Zn8Mg63GeN48 (Cm, monoclinic) by DFT-HSE06 -> calculated band gap 1.40 eV
Mo3Y2Sr3O6N6 (Ia-3, cubic) by DFT-HSE06 -> calculated band gap 3.52 eV
Ti3Ba6Te2O18 (Cm, monoclinic) by DFT-HSE06 -> calculated band gap 3.76 eV
La16SmIr15O48 (P-1) by r2SCANh (remark: 4f levels left out) -> calculated band gap 1.96 eV
La4As3H3 (I-43d, cubic) by r2SCAN+rVV10 -> calculated band gap 0.43 eV
PaLa3O7 (Cmcm, orthorhombic) by DFT-HSE06 -> calculated band gap 4.69 eV
Lu2Si2O7 (P21/c, monoclinic) by DFT-HSE06 -> calculated band gap 6.69 eV [measured: Lu2Si2O7 (C2/m): optical gap = 7.15 eV (10 K, exciton peak in synchrotron VUV luminescence excitation)]
Ga3V (I4/mmm, tetragonal) by r2SCAN+rVV10 -> calculated band gap 0.00 eV
InMg2AgTe4 (I-42m, tetragonal) by DFT-HSE06 -> calculated band gap 2.06 eV
Zr10Hf5YLiO30 (P1, triclinic) by DFT-r2SCAN -> calculated band gap 1.22 eV
CdOHF (R3m, rhombohedral) by DFT-HSE06 -> calculated band gap 4.00 eV
Nd2O3 (R-3c, rhombohedral) by DFT-r2SCAN (remark: 4f levels left out) -> calculated band gap 4.29 eV [measured: Nd2O3 (P-3m1): band gap = 4.6 eV]
Mo2SiSe4S2 (P21/c) by G0W0 with spin-orbit coupling -> calculated band gap 1.43 eV
Ti3Zn2O8 (P63mc, hexagonal) by DFT-r2SCAN -> calculated band gap 2.73 eV
RhCu8La7O16 (C2/m, monoclinic) by r2SCANh -> calculated band gap 2.88 eV
Ga2CoLi (Fm-3m, cubic) by r2SCAN+rVV10 -> calculated band gap 0.00 eV
delafossite AlCuO2 (R-3m, rhombohedral) by r2SCAN+rVV10 -> calculated band gap 2.25 eV
Cu6Te3S (R3c) by r2SCANh -> calculated band gap 0.00 eV
YTeF (P-6m2, hexagonal) by r2SCAN+rVV10 -> calculated band gap 1.06 eV
CdCa2O3 (C2/m, monoclinic) by DFT-HSE06 -> calculated band gap 4.00 eV
Na2Ge2O5 (P21/c) by evGW0 -> calculated band gap 6.81 eV
Ir4GaGe4 (P-4c2) by DFT-r2SCAN -> calculated band gap 0.00 eV
Sr3SiO (Pnma, orthorhombic) by an optimally tuned hybrid with spin-orbit coupling -> calculated band gap 0.72 eV [measured: band gap = 0.84 eV (powder, diffuse reflectance)]
Bi4As3Se (Pm, monoclinic) by r2SCAN+rVV10 -> calculated band gap 0.00 eV
CsK7Si8 (Pa-3) by DFT-r2SCAN -> calculated band gap 1.96 eV
Tl2ZnSiS4 (I-4) by DFT-HSE06 -> calculated band gap 2.77 eV
BeSiAs2 (P-4m2, tetragonal) by r2SCAN+rVV10 -> calculated band gap 0.92 eV
Cu2S (P43212, tetragonal) by r2SCAN+rVV10 -> calculated band gap 0.91 eV [measured: Cu2S (phase not stated): band gap = 1.2 eV (0 K)]
Ti7In2B12 (Immm) by DFT-PBEsol -> calculated band gap 0.00 eV
Nb7SnS16 (Pmma, orthorhombic) by DFT-HSE06 -> calculated band gap 0.28 eV
ZnIr2Ru3Si4 (P212121, orthorhombic) by DFT-r2SCAN -> calculated band gap 0.00 eV
HfVO3 (R-3) by DFT-HSE06 -> calculated band gap 3.26 eV